Simulation summary

Q: What does r²SCAN give for Ti$_{4}$CoAu (space group P4/mmm)?
A: The mean atomic volume is 15.7 Å3/atom.

Task: estimate the HSE06+D3 result for C16H8F6O6S2 (space group P-1) (at 0.5 GPa).
Answer: calculated bandgap 2.68 eV

Q: What does rev-vdW-DF2 give for Hf$_{2}$Zr$_{2}$S$_{7}$Se (space group P3m1) (-1% [0001] uniaxial strain)?
A: The reciprocal of the direction-averaged inverse hole effective mass is 0.301 m_0, the elastic strain energy is 0.389 meV atom⁻¹ and the applied uniaxial stress (σ > 0 for tension) is -0.426 GPa.

Task: estimate the r²SCAN+SOC result for Zr4MoIr3 (space group I4/mmm) (remark: doubtful: it includes the strain energy of another functional's geometry).
Answer: ΔH$_{f}$ -0.77 eV per atom

Task: estimate the PBEsol result for Sr$_{3}$CaO$_{12}$ (space group C2) (applied [010]–[001] shear of +3.6%).
Answer: reciprocal of the direction-averaged inverse hole effective mass 2.191 m_0, elastic strain energy 0.971 meV atom⁻¹ and shear stress σ$_{s}$ 0.643 GPa

Q: What does PBEsol give for SrCoCdGa2 (space group P4/mmm)?
A: The ΔH$_{f}$ is -0.27 eV per atom.

Q: What does HSE06 give for RbKNaP (space group P6$_{3}$mc)?
A: The calculated bandgap is 0.88 eV.

Task: estimate the r²SCAN+D3(BJ)+SOC result for NaZnP (space group P$\bar{6}$m2).
Answer: reciprocal of the direction-averaged inverse hole effective mass 0.275 m_0

Q: What does mBEEF give for MnO$_{3}$Cl (space group Cmc2$_{1}$) (P = 4 GPa)?
A: The calculated minimum direct band gap is 1.990 eV.

Q: What does HSE06 give for Ti$_{2}$InGe (space group P4/mmm)?
A: The near-Fermi-level density of states (DOS, window half-width ≈ 0.2 eV) is 0.308 states/eV per atom and the avg. Fermi velocity v$_{F}$ is 6.100 10⁵ m/s.

Measurements on unstrained BaAl2O4 (P6322) find a volume of 14.88 Å³/atom (diffraction).
Task: estimate the PBEsol result for high-temperature hexagonal barium aluminum oxide (-2.4% biaxial strain parallel to (0001)).
Answer: mean atomic volume 14.3 Å3/atom

Q: What does PBEsol give for HfW$_{3}$C$_{2}$N$_{2}$ (space group R$\bar{3}$m) (lattice parameters set to HfTi$_{3}$C$_{2}$N$_{2}$ values)?
A: The near-Fermi-level density of states (DOS, window half-width ≈ 0.2 eV) is 0.531 states/eV per atom.

Task: estimate the r²SCAN+rVV10 result for C6H8Cl2N2Ni (space group P2/c) (at 6 GPa).
Answer: mean atomic volume 8.9 Å3/atom

Task: estimate the PBEsol result for CaBiF$_{6}$ (space group P3).
Answer: ΔH$_{f}$ -2.70 eV per atom

Experiment gives unstrained BaPb3 (Mg3In type, R-3m) a density of 9.62 g/cm³ (single crystal, X-ray density, single-crystal X-ray diffraction). Experiment gives unstrained BaPb3 (hR9, R-3m) a = 7.287, c = 25.77 Å.
Task: estimate the r²SCAN result for BaPb$_{3}$ (space group R$\bar{3}$m) (-1.6% biaxial strain parallel to (0001)).
Answer: length of lattice vector a 7.303 Å, length of lattice vector c 26.06 Å, ρ 9.421 g/cc, average nearest-neighbor distance ⟨d$_{NN}$⟩ 3.375 Å, shortest Pb–neighbor distance in the first coordination shell 3.176 Å and largest Pb–ligand distance in the first coordination shell 4.127 Å

Q: What does evGW0@r²SCAN give for lithium hexafluorotitanate (Li$_{2}$TiF$_{6}$) (space group P4$_{2}$/mnm) (+2.4% biaxial (100) strain at constant perpendicular cell length)?
A: The calculated minimum direct band gap is 9.578 eV.

Task: estimate the vdW-DF3-opt1 result for In$_{4}$Te$_{2}$SeS (space group R3m) (+2.25% biaxial strain parallel to (0001)).
Answer: elastic strain energy 5.482 meV atom⁻¹ and average of the two in-plane principal stresses (tension taken as positive) 1.257 GPa

Q: What does HSE06 give for Li3CuCl6 (space group R3)?
A: The conduction-band effective mass is 2.04 m_0.

Q: What does HSE06 give for CrPd$_{5}$Te (space group P4/mmm) (P = 4 GPa)?
A: The total magnetic moment per atom is 0.00 μ_B/atom.

Q: What does AM05 give for ZrTe (space group P-6m2) (+3% uniaxial strain along [1-100], other dimensions held)?
A: The avg. Fermi velocity v$_{F}$ is 2.501 10⁵ m/s.

Task: estimate the HSE06 result for InGa$_{4}$P$_{4}$Sb (space group Cm) (lattice parameters set to InGa$_{4}$As$_{4}$Sb values).
Answer: calculated bandgap 0.83 eV

Q: What does PET-MAD-S 1.6 (machine-learned potential) give for μ-Ta$_{7}$Co$_{6}$ (+1% [0001] uniaxial strain)?
A: The mean atomic volume is 14.2 Å3/atom.

Q: What does PBEsol give for SrAu$_{2}$ (space group P6/mmm) (lattice parameters set to BaAu$_{2}$ values)?
A: The bulk modulus K is 40 GPa.

Q: What does HSE06 give for MnP-type molybdenum monoarsenide (+2% biaxial strain parallel to (001))?
A: The calculated bandgap is 0.00 eV.